Calculations on a (20-21)-oriented surface of YMgIn (P-62m, #189) with GGA-PBE yield a surface energy of 1.04 J/m2.
Calculations on strontium-doped CuGaO2 with a dopant concentration of 10^15 cm⁻³, grown at 900 °C with anion and copper shares of 0.9 and 1 respectively with VASP (PBEsol with hybrid band edges) yield a compensating charge density (log10 of the value in cm⁻³) of 19.39.
With r²SCAN, we obtain for Ti16N15 (P4/mmm, #123) a calculated density of 5.35 g/cm^3, a ΔE vs. competing phases of 6 meV/atom, a cohesive energy of 6.64 eV atom⁻¹ and a DOS at the Fermi level of 0.43 per eV per atom.
With HSE, we obtain for CsVB2O6 (Pmn21, #31) a calculated smallest direct band-gap energy E_g,dir of 4.08 eV.
With r2SCAN+U, scaled to measurement, we obtain for BiCd2O2(PO4) (Pnma) a r2SCAN+U-derived photon energy of Mn(II) emission of 1.73 eV.
Calculations on LaTi6Rh3 (Cmcm, #63) with r²SCAN yield a V/N of 17.9 Å³/atom.
With r²SCAN, we obtain for a (001)-oriented surface of ScVGe (I4/mmm, #139) a surface energy of 1.00 J/m2.
With r2SCAN+rVV10, we obtain for a (010)-oriented surface of In3SnCl5 (Pc, #7) a surface energy of 0.12 J/m2.
Calculations on wurtzite-derived MgGeN2 with r²SCAN yield a total magnetic moment per atom of 0.00 μB/atom.
Calculations on the Si supercell with 1 B inserted, 3 Si deleted and a net charge of −2 (structure no. 608013) with r²SCAN yield an E − E_start of -1.86 eV.
With r²SCAN, we obtain for Cu2As (P-62m, #189) a V/N of 14.4 Å³/atom. In the lab, Cu2As (P4/nmm) shows a volume of 14.21 Å³/atom (diffraction).
Calculations on ilmenite-type CdTiO3 with r²SCAN yield a calculated density of 5.85 g/cm^3 and a cohesive energy of 5.40 eV atom⁻¹. Measurements on CdTiO3 (R-3) find a density of 5.8 g/cm³ (ilmenite).
Calculations on the (102) surface of AcNiGe2 (Pmmn) (no spin) with r²SCAN yield a surface energy of 1.00 J/m2.
Calculations on Ge on Sb's site in TlSbO3 (P-31c) with the study of a defect (r2SCAN+rVV10, against HSE06's band edges) yield a defect formation energy at mid-gap under the most favorable growth conditions of -0.06 eV.
With GGA-PBE, we obtain for PdCu4 (P42/m) a V/N of 12.7 Å³/atom. Experiment gives it a volume of 12.44 Å³/atom (diffraction).
Calculations on V_Br in K2SrBr3Cl (P-4, #81) with the study of a defect in DD-RSH-CAM (on r2SCAN's structures) yield a DD-RSH-CAM donor ionisation energy E_CBM − E_D of the anion vacancy of 1.30 eV, a DD-RSH-CAM acceptor transition level of the defect relative to the valence band maximum of 6.80 eV and a depth of the deepest CTL from the closest band edge (DD-RSH-CAM functional) of 1.30 eV.